Relaxed structures from a DFT study of Re on Mo's site in MoTe2 (P63/mmc)

They can include metastable forms and reference structures, such as a clean host or a free molecule. Learned potentials proposed many of the starting structures, and made any amorphous part.

A periodic cell (Mo17ReTe36, charge -1), relaxed in HSE06:
54
Lattice="10.6266 0 0 5.3133 9.2029 0 0 0 14.1809" pbc="T T T"
Te 10.614 4.159 1.678
Te 12.344 7.147 1.75
Te 5.297 1.039 1.77
Te 3.51 4.088 1.801
Te 7.092 4.094 1.797
Te 5.299 7.12 1.763
Te 8.885 7.138 1.752
Te 1.662 1.002 1.891
Te 8.928 1.007 1.892
Mo 7.125 8.031 3.55
Mo 3.533 2.037 3.551
Mo 7.052 2.047 3.55
Re 10.603 2.344 3.551
Mo 5.295 5.109 3.551
Mo 8.925 5.101 3.55
Mo 12.299 5.108 3.55
Mo 14.094 8.035 3.55
Mo 10.61 8.199 3.55
Te 1.662 1.002 5.21
Te 8.928 1.007 5.209
Te 5.298 1.039 5.33
Te 3.51 4.087 5.301
Te 7.093 4.093 5.304
Te 5.3 7.12 5.338
Te 8.885 7.138 5.348
Te 10.614 4.16 5.423
Te 12.345 7.147 5.351
Te 3.539 2.037 8.864
Te 7.086 2.037 8.865
Te 10.626 2.039 8.867
Te 5.313 5.102 8.867
Te 8.852 5.108 8.871
Te 12.401 5.109 8.87
Te 7.083 8.176 8.867
Te 10.627 8.178 8.87
Te 14.171 8.177 8.868
Mo 1.774 1.022 10.641
Mo 5.316 1.023 10.641
Mo 8.86 1.022 10.642
Mo 3.547 4.084 10.641
Mo 7.086 4.083 10.641
Mo 10.63 4.087 10.64
Mo 5.318 7.152 10.64
Mo 8.858 7.159 10.641
Mo 12.403 7.16 10.64
Te 3.539 2.038 12.417
Te 7.086 2.038 12.417
Te 10.627 2.04 12.415
Te 5.313 5.103 12.414
Te 8.853 5.107 12.41
Te 12.4 5.108 12.41
Te 7.083 8.176 12.413
Te 10.628 8.177 12.413
Te 14.172 8.175 12.413

A periodic cell (Mo17ReTe36, charge -1), relaxed in DD-RSH-CAM:
54
Lattice="10.6266 0 0 5.3133 9.2029 0 0 0 14.1809" pbc="T T T"
Te 10.613 4.152 1.677
Te 8.886 7.135 1.747
Te 12.344 7.145 1.742
Te 5.297 1.036 1.768
Te 3.513 4.091 1.796
Te 7.089 4.094 1.789
Te 5.3 7.127 1.763
Te 1.67 1.003 1.882
Te 8.923 1.011 1.884
Mo 7.134 8.039 3.55
Mo 10.611 8.191 3.55
Mo 3.533 2.041 3.551
Mo 7.051 2.053 3.55
Re 10.606 2.334 3.551
Mo 5.297 5.108 3.551
Mo 8.919 5.096 3.55
Mo 12.301 5.107 3.55
Mo 14.084 8.043 3.551
Te 1.669 1.002 5.22
Te 8.923 1.011 5.218
Te 5.297 1.036 5.332
Te 3.512 4.09 5.306
Te 7.091 4.094 5.312
Te 5.301 7.126 5.339
Te 10.614 4.153 5.423
Te 8.887 7.135 5.353
Te 12.343 7.144 5.358
Te 3.539 2.038 8.86
Te 7.086 2.037 8.861
Te 10.626 2.038 8.863
Te 5.312 5.103 8.862
Te 8.851 5.108 8.868
Te 12.401 5.109 8.867
Te 7.083 8.176 8.863
Te 10.627 8.178 8.865
Te 14.171 8.177 8.864
Mo 1.773 1.022 10.641
Mo 5.316 1.023 10.641
Mo 8.86 1.022 10.642
Mo 3.548 4.084 10.641
Mo 7.085 4.084 10.64
Mo 10.63 4.087 10.639
Mo 5.318 7.153 10.64
Mo 8.859 7.159 10.641
Mo 12.403 7.16 10.641
Te 3.539 2.038 12.422
Te 7.085 2.038 12.421
Te 10.626 2.04 12.419
Te 5.313 5.104 12.418
Te 8.852 5.107 12.413
Te 12.4 5.108 12.413
Te 7.084 8.176 12.418
Te 10.627 8.177 12.417
Te 14.171 8.175 12.417
